We ran DFT (PBEsol) on tetragonal AlInP2 in P-4m2 and found that its electron band mass is 0.33 m₀.

We ran BLYP on a (11-20)-oriented surface of rhombohedral GeS in R3m (slab thickness = 22.6 Å) and found that its VBM depth below vacuum is 4.35 eV. Experiment gives GeS (orthorhombic layered, Pnma) an ionisation energy of 5.74 eV (XPS).

We ran DFT (LDA) on the (110) surface of GeSiO4 in C2221 (10.2 Å film) (remark: doubtful: it includes the strain energy of another functional's geometry) and found that its surface energy σ is 1.09 J m-2.

When the (010) surface of Ta2O5 in Pmmn (6.5 Å film) is calculated with DFT (PBEsol), the electron affinity χ is 3.77 eV. As measured, Ta2O5 (phase not stated) has an electron affinity of 3.3 eV.

When monoclinic NbMoSe4 in Cm is calculated with DFT (LDA) (remark: doubtful: it includes the strain energy of another functional's geometry), the formation energy is -0.79 eV/atom.

When FeSi-type RuSi in P2_13 is calculated with DFT (PBEsol), the calculated minimum vertical band gap is 0.309 eV. In experiments on it, the band gap is 0.31 eV (activated resistivity).

We ran DFT (LDA) on a (010)-oriented surface of MnP-type PdSn (slab thickness = 7.9 Å) and found that its DOS within ~0.2 eV of EF is 0.422 states/eV per atom.

When TlInHf2O6 in Amm2 is calculated with DFT (PBEsol), the average volume per atom is 19.5 Å³/atom.

When a neutral Se vacancy in a sheet of WSSe (under -1% of biaxial strain in its plane, 36-atom cell) is calculated with HSE06@PBE, the calculated largest energy gap near the Fermi level is 1.847 eV and the calculated energy separation between the highest filled and lowest empty states is 1.847 eV.

We ran DFT (PBEsol) on hexagonal GeSiCSn in P6_3mc and found that its DOS within ~0.4 eV of EF is 0.093 states/eV per atom.

We ran DFT (LDA) on the point defect V_S[0] (site 2 of 4) in orthorhombic TaMo2ReS8 in Pmm2 (pure-element reservoirs, 24-atom supercell) (remark: doubtful: it includes the strain energy of another functional's geometry) and found that its defect formation energy is 3.80 eV.

We ran DFT (PBE) on In2Ga4P3As3 in Cm (remark: doubtful: the gap is so narrow that the bands may be inverted) and found that its hole conductivity effective mass (directional harmonic mean) is 0.062 m₀.

When the point defect Fe_Ru in cubic RuCoAl2 in Fm-3m (sublattice concentration 1/8) is calculated with DFT (PBE) (remark: doubtful), the DOS within ~0.4 eV of EF is 0.523 states/eV per atom.

We ran DFT (PBE) on the (100) surface of GaAl2N2As in P21 (10.3 Å film) and found that its electron affinity χ is 3.91 eV.

We ran vdW-DF-C09 on a (10-10)-oriented surface of trigonal HfZr2N3 in P-3m1 (slab thickness = 11.1 Å) and found that its WF is 3.41 eV.

We ran PBE+SOC on Te substituting for Sb (site 1 of 2) in In3PSb2 in P3m1 (1 in 8) and found that its ΔE_sub is -0.15 eV.